* Pt<sub>2</sub>Ni<sub>3</sub>Cu<sub>5</sub> intermetallic in P-6m2, Au replacing Pt, doped with 16.7% gold: r2SCAN (remark: doubtful) spin polarisation of the electronic states near the Fermi level -42.80 %
* Pt<sub>3</sub>Ni intermetallic in Pmmm, (110) surface plane, 4.4-Å-thick slab: EV93 (remark: doubtful) spin polarisation of the electronic states near the Fermi level -44.65 %
* orthorhombic MnCoSi in Pnma: r2SCAN spin polarisation of the electronic states near the Fermi level -11.43 %, largest local spin magnetic moment μ<sub>spin</sub> 3.423 Bohr magnetons; vs lab value: ordered moment 2.6 μB (TiNiSi type, for Mn)
* Sc<sub>3</sub>Ir<sub>2</sub>Co intermetallic in P-3m1, Zr replacing Sc (next to 1 Co and 7 Ir), doped with 16.7% zirconium: HSE06 (remark: doubtful: the average over energy may be far from the value at the Fermi level itself, and can even change the other way) spin polarisation of the electronic states near the Fermi level 34.74 %
* RhCo<sub>2</sub>Ag intermetallic in P3m1, Ni replacing Co (next to 9 Co and 3 Rh), 1 out of 18: r2SCAN+rVV10 spin polarisation of the electronic states near the Fermi level -47.07 %, net magnetic moment of the simulation cell (spin only) 39.3 Bohr magnetons, largest local spin magnetic moment μ<sub>spin</sub> 2.137 Bohr magnetons
* Fe<sub>2</sub>CoPt<sub>2</sub>Ni intermetallic in P4mm, (110) surface plane, 7.5-Å-thick slab: PBEsol (remark: doubtful) spin polarisation of the electronic states near the Fermi level -58.14 %
* CaFe<sub>2</sub>SiP in I4mm, neutral Si-site vacancy, periodic cell with 25 atoms: r2SCAN (remark: doubtful) spin polarisation of the electronic states near the Fermi level -19.72 %, largest local spin magnetic moment μ<sub>spin</sub> 2.443 Bohr magnetons
* Co3PtNi2 in I41/amd, (001) surface, 10.5 Å film: PBEsol (remark: doubtful) spin polarisation of the electronic states near the Fermi level -78.73 %
* Sr<sub>3</sub>Co<sub>2</sub>O<sub>4</sub>Cl<sub>2</sub> (101) surface in I4/mmm, 7.6-Å-thick slab: PBEsol (remark: doubtful) spin polarisation of the electronic states near the Fermi level -85.30 %
* SrCuO2 in Cmcm, Mn substituting for Cu, 1 in 8: r2SCAN (remark: doubtful) spin polarisation of the electronic states near the Fermi level 18.72 %, net magnetic moment of the simulation cell (spin only) 3.974 Bohr magnetons
* Rh<sub>2</sub>Ni<sub>2</sub>AsP in P4mm, neutral Rh-on-As antisite, periodic cell with 24 atoms: HSE06 spin polarisation of the electronic states near the Fermi level -26.80 %, net magnetic moment of the simulation cell (spin only) 4.736 Bohr magnetons, largest local spin magnetic moment μ<sub>spin</sub> 1.496 Bohr magnetons
* Co<sub>2</sub>Cu<sub>5</sub> intermetallic in R-3m, (11-20) surface plane, 5.0-Å-thick slab: r2SCAN (remark: doubtful) spin polarisation of the electronic states near the Fermi level -34.16 %
* cubic perovskite potassium iron trifluoride: r2SCAN+rVV10 spin polarisation of the electronic states near the Fermi level -100 %, largest local spin magnetic moment μ<sub>spin</sub> 3.591 Bohr magnetons; vs lab value: ordered moment 4.42 μB (for Fe)
* cubic BaFeO<sub>3</sub> in Pm-3m: r2SCAN-L (remark: doubtful) spin polarisation of the electronic states near the Fermi level -20.15 %
* chromium tin oxide (CrSnO<sub>2</sub>) in P6<sub>3</sub>/mmc: LDA spin polarisation of the electronic states near the Fermi level 49.22 %, largest local spin magnetic moment μ<sub>spin</sub> 3.043 Bohr magnetons
* alpha-TiAu, Co replacing Ti, 1 out of 16: HSE12 spin polarisation of the electronic states near the Fermi level 0.57 %, net magnetic moment of the simulation cell (spin only) 2.978 Bohr magnetons, largest local spin magnetic moment μ<sub>spin</sub> 2.186 Bohr magnetons
* zirconium vanadium antimonide (ZrVSb), slab model of the (100) surface, thickness: approx. 8 Å, indexing: ordered cell, substitution: P for outermost Sb: r2SCAN (remark: doubtful) spin polarisation of the electronic states near the Fermi level 0.55 %, largest local spin magnetic moment μ<sub>spin</sub> 2.453 Bohr magnetons
* Ba3Ti2InO9 in P-3m1, neutral B interstitial, 30-atom cell: BLYP (remark: doubtful: the smearing may have much effect on the result) spin polarisation of the electronic states near the Fermi level 13.70 %, net magnetic moment of the simulation cell (spin only) 0.930 Bohr magnetons, largest local spin magnetic moment μ<sub>spin</sub> 0.537 Bohr magnetons
* manganese iron silicide (Mn<sub>3</sub>Fe<sub>8</sub>Si<sub>5</sub>) in Pm-3m: TM spin polarisation of the electronic states near the Fermi level 91.59 %, largest local spin magnetic moment μ<sub>spin</sub> 2.555 Bohr magnetons
* TiPt<sub>2</sub>Al intermetallic, slab model of the (110) surface, ~8 Å thick, outermost Al replaced by Ga: PBEsol spin polarisation of the electronic states near the Fermi level 8.78 %
* CoIn2 in Fddd, (100) surface, 7.7 Å film: r2SCAN (remark: doubtful) spin polarisation of the electronic states near the Fermi level -3.47 %
* Zr2Co2Au in P4/mbm, neutral Zr vacancy, 30-atom cell: HSE06 spin polarisation of the electronic states near the Fermi level 9.40 %, largest local spin magnetic moment μ<sub>spin</sub> 1.669 Bohr magnetons
* barium iron bismuth oxide (Ba<sub>4</sub>FeBi<sub>3</sub>O<sub>12</sub>) in Im-3m, neutral O-site vacancy (next to 2 Bi), periodic cell with 40 atoms: HSE06 (remark: doubtful) spin polarisation of the electronic states near the Fermi level 12.88 %, net magnetic moment of the simulation cell (spin only) 9.235 Bohr magnetons
* L21 Co<sub>2</sub>FeAl, In replacing Co, 1 out of 16: PBEsol spin polarisation of the electronic states near the Fermi level -32.42 %, net magnetic moment of the simulation cell (spin only) 39.21 Bohr magnetons, largest local spin magnetic moment μ<sub>spin</sub> 2.724 Bohr magnetons
* copper manganese bromide (CuMnBr<sub>6</sub>) in C2/m, neutral Br interstitial, periodic cell with 24 atoms: rVV10 (remark: doubtful) spin polarisation of the electronic states near the Fermi level 33.90 %, net magnetic moment of the simulation cell (spin only) 7.021 Bohr magnetons
* FeIr3 in Pm-3m, Pt substituting for Ir, 16.7% Pt: HSE06 spin polarisation of the electronic states near the Fermi level 9.10 %, net magnetic moment of the simulation cell (spin only) 8.463 Bohr magnetons
* Fe2N in P-31m: PBEsol spin polarisation of the electronic states near the Fermi level -46.15 %, largest local spin magnetic moment μ<sub>spin</sub> 1.367 Bohr magnetons; vs lab value: Fe2N (Pbcn): ordered moment 0.06 μB (for Fe, average moment per Fe)
* manganese gallium selenide (Mn<sub>2</sub>Ga<sub>2</sub>Se<sub>5</sub>) in P-3m1: LDA (remark: not the ground state; doubtful) spin polarisation of the electronic states near the Fermi level -4.97 %
* FePt<sub>2</sub> intermetallic in I4<sub>1</sub>/amd, (001) surface plane, 11.5-Å-thick slab: r2SCAN (remark: doubtful) spin polarisation of the electronic states near the Fermi level -32.07 %
* RhPd<sub>3</sub> intermetallic in I4/mmm, (100) surface plane, 5.8-Å-thick slab: LDA spin polarisation of the electronic states near the Fermi level -0.04 %, largest local spin magnetic moment μ<sub>spin</sub> 0.105 Bohr magnetons
* MnAu<sub>3</sub> intermetallic in P6<sub>3</sub>/mmc, (0001) surface plane, 4.7-Å-thick slab: optPBE-vdW (remark: not the ground state; doubtful) spin polarisation of the electronic states near the Fermi level -27.47 %
* hafnium titanium vanadium nitride (Hf<sub>2</sub>Ti<sub>3</sub>VN<sub>6</sub>) in Pm, neutral Hf-on-Ti antisite (site 2 of 3), periodic cell with 24 atoms: r2SCAN spin polarisation of the electronic states near the Fermi level 6.84 %